DFT results

According to r2SCAN+rVV10, Sc$_2$SiTe (R$\bar{3}$m) (remark: metallic, and in good metals electrons carry most of the heat) has an electronic thermal conductivity at room temperature from the Wiedemann–Franz law (r2SCAN) of 34.00 W/(m K), a Debye-averaged speed of sound of 3.49 km/s, a fastest elastic wave speed in any crystal direction of 6.13 km/s, a min. single-crystal sound speed (all directions) of 2.71 km/s, a Z$_{ac}$ (polycrystalline) of 24.4 MRayl and a minimum lattice thermal conductivity at room temperature (Cahill model) of 0.74 W/(m K).

At the r2SCAN level, LaTi7Ta8C16 (P-1) shows a calculated energy gap of 0.00 eV.

According to r2SCAN, Rh$_2$As (Fm$\bar{3}$m) has a formation energy of -0.53 eV per atom.

At the r2SCAN level, Cu$_4$Au$_3$Al (Immm) shows a magnetization M of 0.00 Bohr magnetons per atom.

According to r2SCAN, Ti$_{27}$BC$_{27}$ (P3m1) (no spin) has a formation energy of -0.93 eV per atom.

At the r2SCAN level, Mn$_6$Co$_6$Ga$_3$Ge (R$\bar{3}$m) shows a modulus of elasticity in shear of 71 GPa and a tensile modulus of 184 GPa.

According to r2SCAN+rVV10, the (011) surface of BiAu3(NO2)4(NO3)16 (P-1) (remark: perhaps lowered by a distortion) has a surface energy γ of 0.27 J/m2.

At the HSEsol level, Cu$_2$Al$_2$Se$_3$S (C2) shows a magnetization M of 0.00 Bohr magnetons per atom.

At the r2SCAN level, DyHf$_4$Ru$_5$ (P4/mmm) shows a Wulff shape elongation of 1, a Wulff shape flatness of 1.2, a fractional area of the dominant set of symmetry-equivalent faces on the Wulff polyhedron of 21 %, a ⟨γ⟩_Wulff of 2.40 J/m2, an E$_f$ of a 5 nm nanoparticle of -0.457 eV per atom and an ECS sphericity of 0.95.

According to HSE06, Co$_{16}$Ge$_7$VO$_{32}$ (P$\bar{4}$3m) (remark: the magnetic order is undecided) has a site magnetic moment (max.) of 2.63 μ_B, a magnetization of 0.95 T and a ferromagnetic stabilization energy relative to the lowest competing magnetic order of 2 meV per magnetic atom.

At the r2SCAN+U level, Li$_7$W$_5$O$_{16}$ (P$\bar{1}$) shows a formation energy of -2.20 eV per atom.

According to HSE06, Zn$_3$Al$_2$Te$_6$ (C2) has a calculated direct gap E$_g$^dir of 2.26 eV and a calculated band-gap energy (incl. SOC) of 2.02 eV.

At the r2SCAN level, La3Pd20Si6 (Fm-3m) shows a formation energy of -0.81 eV per atom.

According to HSE06, BaCd2Cl6 (P-31m) has a calculated energy gap of 5.41 eV.

At the r2SCAN level, Mg36CoIr17 (P4/mmm) shows a site magnetic moment (max.) of 1.49 μ_B, a magnetization of 0.00 T, a magnitude of the spin polarization at the Fermi level of 0.00 % and a ferromagnetic stabilization energy relative to the lowest competing magnetic order of -129 meV per magnetic atom.

According to r2SCAN, the (101) surface of TaVW (Imma) has a surface energy γ of 3.59 J/m2.

At the vdW-DF-cx level, Ta$_2$CSe$_2$ (P3m1) shows a magnetization M of 0.00 Bohr magnetons per atom.

According to r2SCAN, Sr2Cu5Al5 (Amm2) has a formation energy of -0.28 eV per atom.

At the r2SCAN level, Ta$_3$GaC (Cmcm) shows a magnetization M of 0.00 Bohr magnetons per atom.

According to G0W0 from r2SCAN, Ba$_2$TiSi$_2$O$_8$ (P4bm) has a calculated QP gap at the G0W0 level of 7.07 eV.

According to r2SCAN, Ti$_3$Ni$_4$Si$_4$ (Immm) has a density ρ of 5.79 g/cm^3, an energy relative to competing phases of 3 meV atom⁻¹, an E$_{coh}$ of 5.46 eV per atom and a density of states at the Fermi level of 0.17 per eV per atom.

According to r2SCAN, NaNb$_2$O$_4$(AsO$_4$) (P2$_1$/c) has a cell volume per atom of 13.0 Å3/atom.

At the r2SCAN+D4 level, Bi7HgGe8Te20 (P3m1) (no spin) shows a cell volume per atom of 31.3 Å3/atom.

According to HSE06, Zr$_4$Cu$_2$N (Fd$\bar{3}$m) has a calculated energy gap of 0.00 eV.

According to r2SCANh, Pb$_{15}$TaTe$_{24}$ (P1) has a cell volume per atom of 36.3 Å3/atom.

At the r2SCAN level, LuIn$_3$Al$_8$Sb$_{12}$ (101) (P1) shows a surface energy γ of 0.57 J/m2.

According to r2SCAN, ZnBeO$_2$ (Pna2$_1$) has a bulk modulus of 183 GPa.

According to HSE06, CdGeO3 ilmenite (R-3) has a cell volume per atom of 11.3 Å3/atom. Measurements on CdGeO3 (C2/c) find a volume of 12.98 Å³/atom (diffraction).

At the r2SCAN level, ilmenite-type manganese metastannate (R$\bar{3}$) shows a density ρ of 6.12 g/cm^3, an energy relative to competing phases of 33 meV atom⁻¹ and an E$_{coh}$ of 4.88 eV per atom.

According to RPBE, Zr$_4$Co$_4$Ge$_7$ (100) (I4/mmm) has an energy of hydrogen adsorption with the revised Perdew–Burke–Ernzerhof (RPBE) functional of -0.91 eV.

At the r2SCANh level, Cu$_2$CdSnTe$_2$S$_2$ (Fmm2) shows a calculated direct gap E$_g$^dir of 0.60 eV, a density ρ of 5.54 g/cm^3 and an energy relative to competing phases of 48 meV atom⁻¹.

At the r2SCAN level, WIr$_2$ (001) (Cmcm) shows a surface energy γ of 2.94 J/m2.